First-principles data

## LiBiSeTe in #31
HSE06@PBE results
theoretical minimum direct energy gap: 1.531 eV

## In2ClBr in #38, two-dimensional structure, 1-layer
HSE06@PBE results
theoretical minimum direct energy gap: 3.114 eV

## BaS in #194
PBEsol results
theoretical minimum direct energy gap: 2.273 eV
lab value: BaS (phase not stated): smallest direct gap = 3.94 eV (2 K, at X)

## Bi4Sb2Te9 in C2/m, sheet, 2 layers
PBEsol+D3(BJ) results
theoretical minimum direct energy gap: 0.527 eV

## (010) Cd3SSe2 surface in #44, 19.1 Å thick
HSE06@PBE results
theoretical minimum direct energy gap: 1.851 eV

## (100) Ga5P2As3 surface in #44, 3.9 Å thick
PBEsol results
theoretical minimum direct energy gap: 1.620 eV
lab value: bulk GaAs0.6P0.4 (alloy, F-43m): band gap = 1.91 eV (300 K)

## beta-GaSe in #194
PBE0@PBE results
theoretical minimum direct energy gap: 2.300 eV
lab value: smallest direct gap = 1.97 eV (powder, diffuse reflectance)

## Sc4AlN5 in #71
HSEsol results
theoretical minimum direct energy gap: 1.771 eV

## (100) beta-LiGaO2 surface, 8.1 Å thick
HSE06 results
theoretical minimum direct energy gap: 3.608 eV
lab value: bulk LiGaO2 (Pna21): band gap = 5.6 eV (powder, optical band gap)

## (11-20) wurtzite CdTe surface, 9.2 Å thick
SCAN results
theoretical minimum direct energy gap: 1.962 eV
lab value: CdTe (P63mc): band gap = 1.47 eV (film, UV-Vis absorption)

## (110) chalcopyrite ZnSiP2 surface in #122, 7.6 Å thick
r2SCAN results
theoretical minimum direct energy gap: 1.283 eV
lab value: bulk ZnSiP2 (chalcopyrite, I-42d): smallest direct gap = 2.96 eV (298 K, at Gamma)

## (111) Cs2PtI6 surface in #225, 6.5 Å thick
HSE06@PBE results
theoretical minimum direct energy gap: 1.835 eV
lab value: bulk Cs2PtI6 (Fm-3m): optical gap = 1.3 eV (powder, UV-vis-NIR with integrating sphere)

## (010) Mg2Zn4S3Te3 surface in #8, 6.2 Å thick
r2SCAN results
theoretical minimum direct energy gap: 3.040 eV

## (10-10) hexagonal CdS surface, 14.6 Å thick
HSE06@PBE results
theoretical minimum direct energy gap: 2.201 eV
lab value: bulk CdS (P63mc): band gap = 2.4 eV (bulk)

## WMoO6 in #6
HSE06@PBE results
theoretical minimum direct energy gap: 3.901 eV

## zinc-blende BP in F-43m, (110) surface, 16.0 Å film
HSE06 results
theoretical minimum direct energy gap: 2.345 eV
lab value: BP (F-43m): smallest direct gap = 4.25 eV (film, photo- and electroreflectance)

## (100) gamma-TaNO surface, 6.2 Å thick
PBEsol results
theoretical minimum direct energy gap: 2.410 eV
lab value: bulk TaNO (C2/m): smallest direct gap = 2.59 eV (powder, optical)

## wurtzite CdSe in P63mc, (11-20) surface, 4.3 Å film
PBE results
theoretical minimum direct energy gap: 2.177 eV
lab value: bulk CdSe (P63mc): band gap = 1.7 eV (bulk)

## Ga2Al3P2As3 in #44
HSE06@PBE results
theoretical minimum direct energy gap: 2.005 eV

## LuScAlN3 in #44
PBE results
theoretical minimum direct energy gap: 1.231 eV

## MoWS4 in #12
vdW-DF-C09 results
theoretical minimum direct energy gap: 1.610 eV
lab value: MoWS4 (alloy, P63/mmc): smallest direct gap = 1.85 eV (photoluminescence)

## Ta2O5 in Pmmn
HSEsol results
theoretical minimum direct energy gap: 4.426 eV
lab value: Ta2O5 (Amm2): band gap = 4.0 eV (powder, diffuse reflectance)

## Mg4CdO5 in #71
PBE+D3 results
theoretical minimum direct energy gap: 2.647 eV

## cubic SrF2 in Fm-3m, (311) surface, 8.8 Å film
HSE06@PBE results
theoretical minimum direct energy gap: 7.095 eV

## SnSiO4 in #65
PW91 results
theoretical minimum direct energy gap: 1.906 eV

## (001) HfZrO4 surface in #14, 8.0 Å thick
HSE03 results
theoretical minimum direct energy gap: 4.597 eV

## (001) monoclinic GaAlO3 surface, 22.4 Å thick
PBE+D4 results
theoretical minimum direct energy gap: 1.615 eV
lab value: GaAlO3 (alloy, R-3c): band gap = 6.45 eV (film, XPS energy-loss onset)

## (110) MgO surface, 10.5 Å thick
PBE+D3(BJ) results
theoretical minimum direct energy gap: 2.015 eV
lab value: bulk MgO (Fm-3m): band gap = 7.6 eV

## (11-20) Mg2Zn3S5 surface in #160, 3.9 Å thick
PBEsol results
theoretical minimum direct energy gap: 3.074 eV

## (11-20) 3R-CuInO2 surface, 8.4 Å thick
HSE06 results
theoretical minimum direct energy gap: 1.337 eV

## (001) rock-salt ScN surface in #225, 4.5 Å thick
rev-vdW-DF2 results
theoretical minimum direct energy gap: 0.515 eV
lab value: bulk ScN (rock-salt, Fm-3m): smallest direct gap = 2.1 eV

## C-type Lu2Si2O7
PW91 results
theoretical minimum direct energy gap: 4.779 eV
lab value: optical gap = 7.15 eV (10 K, exciton peak in synchrotron VUV luminescence excitation)